| Formula | Space group | System | Theory | Remark | Result | expt. |
|---|---|---|---|---|---|---|
| tetragonal Au₈Cr | I4/mmm | - | rMS-RPBEl | - | magnetic moment 0.49 μB/atom | - |
| orthorhombic Cu₆AgNi | Pmm2 | - | PBEsol | - | formation energy 0.08 eV/atom | - |
| LiZrPt2 | P4/mmm | - | WC | - | density of states within about 0.2 eV of the Fermi level 0.347 states/eV per atom; mean Fermi velocity 6.012 10⁵ m/s | - |
| rhombohedral InGaZnO₄ (IGZO) | R3m | under biaxial strain of +3% in the (112̄0) plane | HSE06 | - | calculated band gap 2.64 eV | unstrained InGaZnO4 (R-3m): band gap 3.27 eV (powder, optical gap) |
| rhombohedral InRu₄Nb₃ | R3̄m | under biaxial strain of -0.75% in the (0001) plane | HSE12s | - | volume 15.4 Å³/atom | - |
| orthorhombic Co₁₄PtFe | Amm2 | - | PBEsol | - | volume 10.8 Å³/atom | - |
| orthorhombic Pb₃SeTe₂ | Cmmm | under 4 GPa | PBEsol | - | density of states within about 0.2 eV of the Fermi level 0.555 states/eV per atom | - |
| K2CdSiTe4 | Fmm2 | +0.75% biaxial strain in the (010) plane | PBEsol | - | hole mass (harmonic mean over directions) 0.591 m_e; energy relative to the unstrained cell 0.494 meV/atom; mean in-plane stress, positive in tension 0.330 GPa | - |
| hexagonal Al₆Ga₂Fe | P6̄2m | uud state | BEEF-vdW | - | density of states within about 0.4 eV of the Fermi level 0.341 states/eV per atom; spin polarisation near the Fermi level 0.83 %; largest spin moment on one atom 0.568 μB; energy relative to the parallel start -3.343 meV per Fe atom | - |
| HfZr2CrC4 | C2/m | - | PBEsol | - | lowest optical phonon at the zone centre (negative if imaginary) 133.9 cm⁻¹ | - |
| tetragonal ZnPtC₄N₄ | P4₂/mcm | under 3 GPa | PBEsol | - | electron effective mass 1.74 m_e | - |
| trigonal Al₃Ga₃N₄Sb₂ | P3m1 | - | MACE-MPA-0 (machine-learned potential) | - | bulk modulus 70 GPa | - |
| monoclinic CuAsSe₄ | C2/m | shear strain of +1.8% between the [100] and [010] directions | PBEsol | - | density of states within about 0.2 eV of the Fermi level 0.509 states/eV per atom; energy relative to the unstrained cell 0.344 meV/atom; shear stress 0.309 GPa | - |
| As5P3 | P1 | P1 order with 58% unlike pairs | Hartree-Fock | doubtful: it includes the strain energy of another functional's geometry | energy relative to the P1 order with 75% unlike pairs -6.624 meV/atom | - |
| monoclinic Ag₂P₂Se₇ | C2/m | - | r2SCAN | - | density of states within about 0.4 eV of the Fermi level 0.724 states/eV per atom | - |
| TiFe2Sn | P4/mmm | - | r2SCAN | - | shear modulus (Hill average) 126.2 GPa; Young's modulus (Hill average) 312.2 GPa; elastic constant C11 354.6 GPa; elastic constant C12 117.2 GPa; elastic constant C13 122.4 GPa; elastic constant C33 351.6 GPa | - |
| tetragonal Ni₂PtCoSi₄ | I4mm | under biaxial strain of -2.4% in the (001) plane | HISS | - | volume 11.4 Å³/atom | - |
| rhombohedral PtHf₂S₆ | R3̄ | under 2 GPa | HSE06+BSE | - | median energy of the optical transitions 3.989 eV | - |
| SnGe5Te6 | P2/m | - | PET-OMat-S (machine-learned potential) | - | lowest optical phonon at the zone centre (negative if imaginary) -92.49 cm⁻¹ | - |
| rhombohedral InAlGa₄N₆ | R3 | +2% biaxial (112̄0) strain at constant perpendicular cell length | HSE06 | - | calculated smallest direct gap 2.699 eV; energy relative to the unstrained cell 12.37 meV/atom; mean in-plane stress, positive in tension 8.292 GPa | - |
| monoclinic MoSr₃O₆ | P2₁/c | - | PBEsol | - | volume 14.5 Å³/atom | - |
| monoclinic Ni₇Mo₂ | C2/m | - | r2SCAN | - | mean distance from the Mo site to its 16 nearest neighbours 2.752 Å | - |
| ZrP2O6H2 | P-3m1 | -0.8% biaxial strain in the (0001) plane | HLE17 | - | calculated smallest direct gap 4.757 eV | - |
| cubic GaNiW₄S₈ | F4̄3m | - | HSE06 | - | density of states within about 0.4 eV of the Fermi level 0.387 states/eV per atom | - |